Calculated properties

tetragonal mercury zinc tin antimonide HgZnSn2Sb4 (I-4, No. 82), at 4.5 GPa; HSE06 hybrid DFT; calculated bandgap energy 0.37 eV
orthorhombic Mg5SSe4 (Immm, No. 71); HSE06 hybrid DFT; calculated bandgap energy 2.70 eV
orthorhombic V-Fe-Mo compound V4FeMo3 (Fmmm, No. 69); GGA-PBEsol; calculated bandgap energy 0.00 eV
hexagonal Sr-Co-Al-Ga compound SrCo3AlGa (P63/mmc, No. 194); vdW-DF-cx; calculated bandgap energy 0.00 eV
monoclinic magnesium silver scandium telluride MgAgScTe3 (Cm, No. 8); HSE06 hybrid DFT; calculated bandgap energy 2.22 eV
hexagonal magnesium cyanamide (P63/mmc, No. 194), +2.25% shear strain between [1-100] and [0001]; HSE06 hybrid DFT; calculated bandgap energy 5.00 eV
trigonal Re-Fe-Co compound ReFeCo (P3m1, No. 156); HLE17; calculated bandgap energy 0.00 eV
rhombohedral AgCa2O6I (R3, No. 146), +4.5% uniaxial strain along [1-100]; evGW0@r²SCAN; calculated bandgap energy 3.56 eV
trigonal In3AlAs2Bi2 (P3m1, No. 156); HSE06 hybrid DFT; calculated bandgap energy 0.00 eV
Ge2N2O (Cmc21), +1.6% biaxial strain in the (001) plane, other dimensions held; DD-RSH-CAM; calculated bandgap energy 5.55 eV
tetragonal scandium aluminum nitride ScAlN2 (I41/amd, No. 141), -4.5% biaxial strain in the (110) plane, other dimensions held; r²SCAN+rVV10; calculated bandgap energy 1.03 eV
trigonal W-Mo-Cu-Al compound WMoCuAl9 (P312, No. 149); HSE06 hybrid DFT; calculated bandgap energy 0.00 eV
orthorhombic Ta2Hf2CN3 (Cmmm, No. 65), on the lattice of Hf2Zr2CN3; HSE06 hybrid DFT; calculated bandgap energy 0.00 eV
tetragonal NbTiCN (P4/mmm, No. 123); PBEsol+DMFT; calculated bandgap energy 0.00 eV
r-boron nitride (R3m, No. 160), at 1 GPa; HSE06 hybrid DFT; calculated bandgap energy 5.32 eV; vs experimental value: BN (3-layer polytype, R3m) at ambient pressure: optical gap = 5.95 eV (8 K, micro-photoluminescence)
Al4HfZrN4 (P2/m); HSE06+D3(BJ); calculated bandgap energy 0.00 eV
monoclinic ScYNa2Se2S2 (P2/m, No. 10); RS-DDH; calculated bandgap energy 2.97 eV
cubic Nb-W-Mo compound Nb2WMo (F-43m, No. 216); HSE06 hybrid DFT; calculated bandgap energy 0.00 eV
cubic Sc-Zr-Rh-Cu compound ScZrRhCu (F-43m, No. 216), at 3 GPa; r²SCAN+D3(BJ)-ATM; calculated bandgap energy 0.00 eV
chalcopyrite copper gallium telluride (I-42d, No. 122), +1.5% uniaxial strain along [001]; RS-DDH; calculated bandgap energy 1.01 eV; vs experimental value: CuGaTe2 (I-42d): band gap = 1.24 eV (300 K, p-type)
tetragonal vanadium gallium silicide V4GaSi (P4/mmm, No. 123); HSE06 hybrid DFT; calculated bandgap energy 0.00 eV
Pt5In (P-62m), -1.6% biaxial strain in the (0001) plane; r2SCAN meta-GGA; calculated bandgap energy 0.00 eV
cubic Zr-V-Mo compound ZrV4Mo (F-43m, No. 216); rev-vdW-DF2; calculated bandgap energy 0.00 eV
rhombohedral MoLi3O3F3 (R3, No. 146), +1% biaxial strain in the (0001) plane; DD-PBE0; calculated bandgap energy 7.36 eV
orthorhombic BaTeI (Immm, No. 71); GGA-PBEsol; calculated bandgap energy 0.67 eV
orthorhombic titanium gallium boride Ti3GaB (Cmcm, No. 63); DFT-LDA; calculated bandgap energy 0.00 eV
monoclinic SnCa2GeSe4 (P2/m, No. 10), -2.25% biaxial strain in the (001) plane, other dimensions held; DFT-LDA; calculated bandgap energy 0.80 eV
tetragonal tetrapalladium sulfide (P-421c, No. 114), +3.6% uniaxial strain along [100]; HSE03; calculated bandgap energy 0.00 eV
hexagonal B2Cl3I3 (P-6, No. 174), at 1.5 GPa; DD-PBE0; calculated bandgap energy 4.55 eV
orthorhombic W-Mo-Ru-Ag compound WMoRu3Ag3 (Amm2, No. 38), on the lattice of WMoRu3Ir3; HISS; calculated bandgap energy 0.00 eV
trigonal CaAs2O6 (P-31m, No. 162); GGA-PBEsol; calculated bandgap energy 3.68 eV
SrMgZnSi2 (I-4m2), on the lattice of SrAgZnSi2; OFR2; calculated bandgap energy 0.00 eV